YCuAsI (space group P-3m1) by HSE06 hybrid DFT → theoretical band gap 1.46 eV
rhombohedral BaCaO6Zr2 (space group R3) by r2SCAN meta-GGA → theoretical band gap 4.40 eV
Cs2HgCl4 (space group Pnma) by HSE06 hybrid DFT → theoretical band gap 4.23 eV
Bi4Te5S (space group P-6m2) by HSE06+D3 → theoretical band gap 0.29 eV
Th3N4 (space group R-3m) by an optimally tuned hybrid with spin-orbit coupling → theoretical band gap 2.18 eV; vs experiment: band gap 1.7 eV
cubic K3O12Sc2V3 (space group Ia-3d) by r2SCAN meta-GGA → theoretical band gap 3.63 eV
orthorhombic As2Ge2Te (space group Cmc2_1) by r2SCAN+D4 → theoretical band gap 0.37 eV
monoclinic Ba4O12SnTi3 (space group Cm), spin polarisation off by r2SCAN+rVV10 → theoretical band gap 2.74 eV
triclinic AlBaI7Mg (space group P1) by HSE06 hybrid DFT → theoretical band gap 3.84 eV
HgMoO4 (space group I41/a) by HSE06 hybrid DFT → theoretical band gap 3.04 eV
monoclinic HgI4Pb (space group Cm) by HSE06 hybrid DFT → theoretical band gap 1.92 eV
LiSrSb (space group P63/mmc) by HSE06 hybrid DFT → theoretical band gap 1.33 eV
trigonal F6HfNa2 (space group P-31m) by PBE0 → theoretical band gap 10.39 eV
trigonal S2Te4Zr3 (space group P3m1) by r2SCAN+D4 → theoretical band gap 0.00 eV
monoclinic Cl8Hg2PdRb2 (space group C2/m) by HSE06 hybrid DFT → theoretical band gap 3.29 eV
K2SnCl2F4 (space group I4/mmm) by HSE06 hybrid DFT → theoretical band gap 6.11 eV
trigonal F6Rb2Ti (space group P-3m1) by HSE06 hybrid DFT → theoretical band gap 7.20 eV
monoclinic BeO6V2 (space group C2) by DD-r2SCANH → theoretical band gap 4.75 eV
orthorhombic Br2InTl (space group Pmma) by DD-RSH-CAM with spin-orbit coupling → theoretical band gap 1.99 eV
orthorhombic Bi2MoO6 (space group Fmm2) by HSE06 hybrid DFT → theoretical band gap 3.34 eV; vs experiment: Bi2MoO6 (Pca21): band gap 2.7 eV (approximate value)
tetragonal Bi2OS2 (space group P4/nmm) by DD-RSH-CAM with spin-orbit coupling → theoretical band gap 0.67 eV; vs experiment: optical gap 0.99 eV (from a Tauc plot that assumes a direct transition, at an unstated temperature, by diffuse reflectance, on a powder)
GeWO4 (space group C2/c) by HSE06 hybrid DFT → theoretical band gap 3.77 eV
tetragonal AcF6Li2Rb (space group P4/mmm) by HSE06 hybrid DFT → theoretical band gap 9.26 eV
trigonal ordered Ba1.5Sr0.5Pt (space group P-3m1) by r2SCAN meta-GGA → theoretical band gap 0.00 eV
trigonal H3Mo2 (space group P-3m1) by DFT (PBE) → theoretical band gap 0.00 eV
cubic MoTc (space group Pm-3m) by r2SCAN meta-GGA → theoretical band gap 0.00 eV; vs experiment: Mo0.5Tc0.5 (alloy): band gap 0 eV (a metal, no gap)
GaSe (space group C2/m) by r2SCAN+rVV10 → theoretical band gap 1.04 eV; vs experiment: GaSe (P-6m2): band gap 1.99 eV (micro-photoluminescence peak at room temperature)
tetragonal I2Sn (space group P4_2/mmc) by HSE06 hybrid DFT → theoretical band gap 1.83 eV; vs experiment: I2Sn (C2/m): band gap 2.4 eV
BaSnP2Se6 (space group P21) by HSE06 hybrid DFT → theoretical band gap 2.78 eV
rhombohedral Bi2Cu3K3 (space group R-3m) by r2SCAN+rVV10 → theoretical band gap 1.25 eV
tetragonal GeMoSi (space group P4/nmm) by r2SCAN+rVV10 → theoretical band gap 0.00 eV
tetragonal Bi3Cl3O2S (space group P4mm) by HSE06 hybrid DFT → theoretical band gap 1.52 eV